DFT results

PET-MAD-S 1.6+D3(BJ) (machine-learned potential) gives Bi2Sb2Se3Te3 in Cm (at 4.5 GPa) a cell volume per atom of 28.0 A^3/atom.
PET-OMat-S (machine-learned potential) predicts that ZrTaSiGe in Pmm2 (biaxial ε_∥ = +0.5%, (010) plane) has a cell volume per atom of 17.7 A^3/atom.
MEAM (force field) gives MnCo4Ni3 in P-4m2 ([001] axis strained uniaxially by -1%) a cell volume per atom of 11.1 A^3/atom.
DFT-PBE gives Ba2SI2 in Ibam a cell volume per atom of 45.9 A^3/atom.
When CuI (P63mc) is measured, the volume is 28.51 Å³/atom (diffraction). PET-OMAD-S (machine-learned potential) predicts that wurtzite copper iodide has a cell volume per atom of 26.4 A^3/atom.
DFT-PBEsol predicts that B2 PtAl has a cell volume per atom of 14.4 A^3/atom.
DFT (LDA) gives GeGa2Sb2Te7 in P3m1 a cell volume per atom of 27.9 A^3/atom.
SevenNet-l3i5 (machine-learned potential) gives ordered In0.25Ga0.75N in P-4m2 (biaxial ε_∥ = +2.4%, (001) plane) a cell volume per atom of 13.0 A^3/atom.
GFN1-xTB (tight binding) gives Ag2I3 in R-3c (at 4 GPa) a cell volume per atom of 29.6 A^3/atom.
PET-OMat-S (machine-learned potential) predicts that LuCu6Al6 in Immm (biaxial ε_∥ = +1.6%, (001) plane) has a cell volume per atom of 14.7 A^3/atom.
Experimentally, unstrained GaN (P63mc) has a volume of 11.52 Å³/atom (diffraction). PET-OMat-S (machine-learned potential) predicts that wurtzite gallium(III) nitride ([1-100] axis strained uniaxially by -1%) has a cell volume per atom of 11.7 A^3/atom.
Measurements on Au (Fm-3m) find a volume of 16.88 Å³/atom (293 K, diffraction). DFT-PBEsol predicts that gold (Au) in Im-3m (remark: doubtful) has a cell volume per atom of 17.4 A^3/atom.
DFT-PBEsol gives LaScInN3 in Imm2 a cell volume per atom of 14.4 A^3/atom.
Experiment gives WO3 (P4/nmm) a volume of 13.83 Å³/atom (diffraction). DFT-PBE predicts that alpha-tungsten(VI) oxide in P4/nmm has a cell volume per atom of 14.1 A^3/atom.
As measured, unstrained SrCaC2O6 (Pmc21) has a volume of 12.24 Å³/atom (diffraction). DFT (r2SCAN) predicts that SrCaC2O6 in Pmc2_1 (biaxial ε_∥ = +0.75%, (001) plane) has a cell volume per atom of 12.5 A^3/atom.
r²SCAN+D3(BJ)-ATM gives MoSSe in P-6m2 a cell volume per atom of 19.4 A^3/atom.
DFT-PBE predicts that MgSnO3 in I4/mcm has a cell volume per atom of 12.2 A^3/atom.
Experimentally, PrCoGa (Pnma) has a volume of 19.17 Å³/atom (diffraction). DFT-PBE predicts that PrCoGa in Pnma has a cell volume per atom of 19.3 A^3/atom.
SevenNet-0 (machine-learned potential) gives CdZn3Se2Te2 in Pm (biaxial ε_∥ = +1.2%, (001) plane) a cell volume per atom of 28.3 A^3/atom.
DFT (LDA) predicts that NaAs in P212121 (at 2 GPa) has a cell volume per atom of 21.5 A^3/atom.
In the lab, unstrained LaTaO4 (Cmc21) shows a volume of 13.63 Å³/atom (diffraction). PET-MAD-S 1.6 (machine-learned potential) gives lanthanum tantalate (LaTaO4) in I-4m2 ([110] axis strained uniaxially by -0.5%) a cell volume per atom of 16.1 A^3/atom.
EAM (force field) predicts that Fe4Co3Pd in P4/mmm (remark: doubtful: it relaxed to a cell whose proportions differ from the given one's by over 8%) has a cell volume per atom of 11.8 A^3/atom.
PET-OMAD-S (machine-learned potential) gives K2PbSnBr6 in P4/mmm a cell volume per atom of 38.9 A^3/atom.
SevenNet-l3i5 (machine-learned potential) gives TiTaO4 in Cmmm (at 10 GPa) a cell volume per atom of 11.0 A^3/atom.